Calculated properties

The (112̄0) surface plane of ordered Ge₀.₂₅Si₀.₇₅ in R3m, #160 (9.7 Å layer with hydrogen surface passivation) was studied in PW91, where its IP equals 4.68 eV. Within MACE-MPA-0 (machine-learned potential), ordered Ge₀.₂₅Sn₀.₂₅Si₀.₅O₂ in Immm, #71 is found to have a B_0 of 233 GPa. The (001) surface plane of rocksalt CaO (film thickness 14.2 Å) was studied in vdW-DF, where its IP equals 3.77 eV. Sr2ZrTiO6 in Fm-3m was studied in GGA-PBE, where its volumetric mass density equals 5.124 g/cm³, its average nearest-neighbor distance equals 2.161 Å, its cell length a equals 8.102 Å, its mean Ti–neighbor distance (6 nearest neighbors) equals 1.972 Å and its mean Zr–neighbor distance (6 nearest neighbors) equals 2.079 Å. Within r²SCAN, CoNiCu in P3m1, #156 is found to have an average DOS within approximately ±0.4 eV of the Fermi level of 0.880 states/eV per atom, a DOS spin polarization near E_F of -67.05 % and a maximum local spin moment of 1.954 Bohr magnetons. Within GGA-PBEsol, the (10-10) surface of wurtzite InN in P63mc (12.3 Å film) is found to have an IP of 5.18 eV. ordered Ga₀.₅Al₀.₅Sb in P3m1, #156 was studied in GGA-PBEsol, where its enthalpy of formation equals -0.10 eV atom⁻¹. A neutral Bi vacancy (site 2 of 2) in GeBi4Te7 in P-3m1 (36-atom cell) was studied in LDA (remark: doubtful: the moment doesn't fit the electron count, so bands are partly filled on this k-mesh), where its net magnetic moment of the simulation cell (spin only) equals 1.248 Bohr magnetons and its maximum local spin moment equals 0.117 Bohr magnetons. Within PBE+D3(BJ), HfSnS₄ in C2/m, #12 is found to have a volume of 22.3 Å^3/atom. The (001) surface plane of B20 MnSi (film thickness 6.7 Å) was studied in GGA-PBEsol, where its surface energy per unit area equals 2.45 J/m^2. The (112̄0) surface plane of CdSnTe₃ in R3m, #160 (film thickness 4.4 Å) was studied in GGA-PBE, where its calculated bandgap equals 1.09 eV. Within GGA-PBE, ordered Sn₀.₅Si₀.₅O₂ in Cmmm, #65 is found to have a calculated bandgap of 2.13 eV. A neutral Pt self-interstitial in TaPtSe₄ in P3̄m1, #164 (24-atom supercell) was studied in rev-vdW-DF2, where its average DOS within approximately ±0.4 eV of the Fermi level equals 0.414 states/eV per atom. The (112̄0) surface plane of Ga₂CS in R3m, #160 (film thickness 8.8 Å) was studied in GGA-PBE, where its CBM depth below vacuum equals 4.28 eV. Within rev-vdW-DF2, a neutral Be self-interstitial in alpha-BeCl₂ in Ibam, #72 (30-atom supercell, Be-rich conditions) is found to have an energy of formation of 2.65 eV. The (10-10) surface of CdMgO2 in R-3m (3.6 Å film) was studied in GGA-PBE, where its CBM depth below vacuum equals 4.47 eV. Within rev-vdW-DF2, ordered W₀.₅Mo₀.₅S₂ in Pmmn, #59 is found to have a volume of 17.9 Å^3/atom. Within MACE-MPA-0 (machine-learned potential), YCo₃B₂ in P6/mmm, #191 is found to have a volume of 10.8 Å^3/atom. In the lab, YCo3B2 (P6/mmm) shows a volume of 11.01 Å³/atom (diffraction). The (11-20) surface of K2HCl in R-3m (8.6 Å film) was studied in vdW-DF2 (remark: doubtful: it includes the strain energy of another functional's geometry), where its surface energy per unit area equals 0.36 J/m^2. Sn-site Al in zincblende Sn₀.₅Ge₀.₅ (25% Al doping) was studied in SCAN, where its average DOS within approximately ±0.4 eV of the Fermi level equals 0.286 states/eV per atom. The (101̄0) surface plane of AgPd₂AuSn₂ in P3̄m1, #164 (film thickness 12.1 Å) was studied in LDA (remark: doubtful: the cells may differ in a second way, such as a distortion that only some of them made, so their differences needn't come from the stated change), where its average DOS within approximately ±0.2 eV of the Fermi level equals 0.393 states/eV per atom. Within r²SCAN+D3(BJ), neutral Sn on the Mg site in MgSn₃O₄ in I4mm, #107 (32-atom supercell, elemental reference states) is found to have an energy of formation of 2.18 eV. A sheet of Sb2STe2 in R3m (1 layer) was studied in PBE+D3(BJ), where its enthalpy of formation equals -0.08 eV atom⁻¹. Within GGA-PBEsol, a (101̄0) thin film of TaN (around 8 angstroms thick, outermost tantalum swapped out for vanadium) is found to have an average DOS within approximately ±0.2 eV of the Fermi level of 0.596 states/eV per atom, a DOS spin polarization near E_F of 14.67 % and a maximum local spin moment of 0.903 Bohr magnetons.